Calculated properties

1. Au$_{3}$Cu$_{3}$Pt$_{2}$ (P2/m, No. 10): r2SCAN meta-GGA volume 15.0 A^3/atom
2. Ge$_{2}$Sn$_{4}$Se$_{5}$Te (P3m1, No. 156): PET-OMat-S (machine-learned potential) volume 27.5 A^3/atom
3. GdCoIn5 (P4/mmm): PET-OMat-S (machine-learned potential) volume 22.8 A^3/atom
4. NdPt2Zn3 (P6/mmm): GGA-PBEsol volume 17.3 A^3/atom
5. PtSnS$_{4}$ (I4$_{1}$md, No. 109): r2SCAN meta-GGA D$_{calc}$ 5.873 g/cc, average nearest-neighbor distance 2.393 Å, a 8.141 Å, unit cell dimension c 7.542 Å, avg. NN distance at the Sn site (6 neighbors) 2.520 Å
6. NiPt$_{2}$Hf$_{3}$Ge$_{3}$ (P3m1, No. 156): r2SCAN meta-GGA volume 18.4 A^3/atom
7. Ga$_{7}$InSe$_{7}$S (P3m1, No. 156): rev-vdW-DF2 formation energy -0.56 eV per atom
8. IrFe$_{4}$Ti (F$\bar{4}$3m, No. 216), tetrahedral magnetic structure: r2SCAN meta-GGA calculated band gap E$_{g}$ 0.00 eV
9. ReRb$_{2}$CsO$_{4}$ (I$\bar{4}$2m, No. 121): r2SCAN meta-GGA volume 21.8 A^3/atom
10. BaRh3Cu2 (P6/mmm): DFT-LDA volume 16.4 A^3/atom
11. CV2 (P-3m1), -2% biaxial strain in the (11-20) plane: r2SCAN meta-GGA volume 10.4 A^3/atom; vs lab value: unstrained CV2 (Pbcn): volume = 10.99 Å³/atom (diffraction)
12. PbGe$_{3}$ (P$\bar{4}$m2, No. 115): r2SCAN meta-GGA volume 27.1 A^3/atom
13. Fe$_{4}$MnV$_{5}$ (P4/mmm, No. 123): GGA-PBEsol Young's modulus E in the Hill approximation 206.6 GPa, elastic stiffness coefficient c$_{11}$ 340.9 GPa, elastic stiffness coefficient c$_{12}$ 189.1 GPa, elastic stiffness coefficient c$_{13}$ 199.3 GPa, elastic stiffness coefficient c$_{33}$ 319.3 GPa, elastic stiffness coefficient c$_{44}$ 81.47 GPa
14. tapiolite iron(II) tantalate: PBE0 calculated band gap E$_{g}$ 3.19 eV
15. BeCu2GeO4 (I-4): r2SCAN meta-GGA volume 10.2 A^3/atom
16. PbSr$_{2}$B$_{3}$P$_{3}$O$_{15}$ (C2, No. 5), uniaxial strain ∥ [100]: +3%: HSEsol calculated lowest direct band-gap energy E$_{dir}$ 6.669 eV
17. MgCd2Zn2O5 (P1): SevenNet-0 (machine-learned potential) softest optical mode frequency at q = 0 (negative if unstable) 60.05 cm-1
18. TiSn$_{2}$HfS$_{8}$ (C2/m, No. 12): WC volume 22.1 A^3/atom
19. BiCaPO$_{6}$ (P312, No. 149): HSE06 hybrid DFT formation energy -1.84 eV per atom
20. CaSbAsO$_{6}$ (P$\bar{3}$1m, No. 162): AM05 (remark: doubtful) directionally averaged hole effective mass (harmonic mean) 4.093 m_e
21. rock-salt HfN (Fm-3m): LAK volume 11.7 A^3/atom; vs lab value: volume = 11.53 Å³/atom (diffraction)
22. MgSn3O4 (P4mm): r2SCAN+rVV10 directionally averaged hole effective mass (harmonic mean) 1.534 m_e
23. NbAlPb$_{2}$O$_{6}$ (Fm$\bar{3}$m, No. 225): GGA-PBEsol (remark: without LO-TO splitting) highest optical phonon frequency at Γ 806 cm-1
24. hcp magnesium metal (P6$_{3}$/mmc, No. 194), biaxial ε$_{∥}$ = +3%, (0001) plane: r2SCAN meta-GGA (remark: doubtful: the k-mesh, or the interpolation on it, may be too coarse) softest optical mode frequency at q = 0 (negative if unstable) 136.0 cm-1